compound & symmetry & system & method & remark & result & expt. \\
\hline
BaCuSn & P-6m2 & Co substituting for Cu, 1 in 8 & MACE-MPA-0 (machine-learned potential) & - & substitution energy 0.62 eV & - \\
Ta$_{4}$Mn & I4/m & - & PBEsol & - & lowest optical phonon at the zone centre (negative if imaginary) 120.5 cm⁻¹ & - \\
SrNi$_{2}$Si$_{2}$ (101) & I4/mmm & 7.5 Å thick & HISS & - & work function 4.19 eV & - \\
Co$_{2}$PdNi$_{2}$ & R3m & - & SevenNet-l3i5 (machine-learned potential) & - & elastic constant C44 66.35 GPa; Poisson's ratio (Hill average) 0.321 & - \\
MnAu$_{4}$Al$_{2}$ & I4/mmm & neutral Mn interstitial ($\mathrm{Mn_{i}}$), 28-atom simulation cell & HSE06 & - & density of states within about 0.4 eV of the Fermi level 0.272 states/eV per atom; spin polarisation near the Fermi level -3.72 %; net spin moment of the cell 4.67 μB; largest spin moment on one atom 4.491 μB & - \\
SrSn$_{2}$Se$_{3}$ (010) & Pmc2$_{1}$ & 11.0 Å thick & HISS & - & calculated band gap 1.82 eV & - \\
AuAg$_{3}$In$_{2}$ & P3m1 & Mg substituting for Ag (MgAg) (site 4 of 6), 1 of 24 replaced & r2SCAN & - & substitution energy -0.34 eV & - \\
Cu$_{4}$Rh$_{2}$Al$_{9}$ & R3 & - & SOGGA11 & - & formation energy -0.55 eV per atom & - \\
thulium orthovanadate (TmVO$_{4}$) & I4$_{1}$/a & - & PBEsol & - & formation energy -2.86 eV per atom & - \\
TaW$_{4}$S$_{8}$Se$_{2}$ & Cm & nanosheet, 1-layer-thick film & HISS & - & density of states within about 0.2 eV of the Fermi level 0.152 states/eV per atom & - \\
MgVCo2 & P4/mmm & - & PBEsol & - & elastic constant C12 108.4 GPa; elastic constant C13 102.8 GPa; elastic constant C33 172.5 GPa; elastic constant C44 82.60 GPa; largest spin moment on one atom 0.498 μB; Poisson's ratio (Hill average) 0.284 & - \\
Fr$_{2}$AsP$_{2}$ & Fmmm & - & DD-r2SCANH & - & calculated widest gap near the Fermi level 1.781 eV; calculated gap between filled and empty levels 1.781 eV & - \\
CuGeAsS (11$\bar{2}$0) & R3m & 3.8 Å thick & HSE12s & doubtful: it includes the strain energy of another functional's geometry & surface energy 0.46 J/m² & - \\
Ni6Sb & P4/mmm & - & PBEsol+DMFT & - & largest lasting moment of a d shell in the paramagnet 0.331 μB; largest instantaneous moment of a d shell 1.035 μB & - \\
HfTa7C8 & P2/m & - & OFR2 & - & density of states within about 0.4 eV of the Fermi level 0.302 states/eV per atom & - \\
Fe$_{6}$SiGe$_{2}$ & P$\bar{6}$2m & - & r2SCAN & - & bulk modulus 175 GPa & - \\
Cd7Se2Te5 & R3m & - & AM05 & - & calculated widest gap near the Fermi level 0.361 eV; calculated gap between filled and empty levels 0.361 eV & Cd7Se2Te5 (alloy, F-43m): band gap = 1.39 eV (film, 295 K, band-edge) \\
SrScP (100) & P4/nmm & 10.4 Å thick & r2SCAN+SOC & - & density of states within about 0.2 eV of the Fermi level 0.764 states/eV per atom & - \\
SrReF6 & Fm-3m & - & HISS & - & largest spin moment on one atom 1.850 μB & - \\
Fr$_{2}$TeS$_{2}$ (110) & Cmc2$_{1}$ & 19.2 Å thick & r2SCAN+rVV10 & - & electron affinity 1.93 eV & - \\
TaPt2S3Se3 & P3m1 & neutral S-on-Se antisite (site 2 of 3), 36-atom cell & r2SCAN+D3(BJ) & - & density of states within about 0.4 eV of the Fermi level 0.225 states/eV per atom & - \\
ZrNbW2N4 & P-6m2 & (11-20) surface, 4.4 Å film & PBEsol & - & density of states within about 0.2 eV of the Fermi level 0.524 states/eV per atom & - \\
MgW$_{4}$Ir$_{5}$ (110) & P4/mmm & 5.9 Å thick & HISS & doubtful & density of states within about 0.2 eV of the Fermi level 0.477 states/eV per atom & - \\
TiNbCo$_{4}$Ag$_{2}$ & P$\bar{4}$m2 & neutral Ti vacancy defect (VTi), 32-atom supercell, referenced to the pure elements & r2SCAN & doubtful & formation energy 2.02 eV & - \\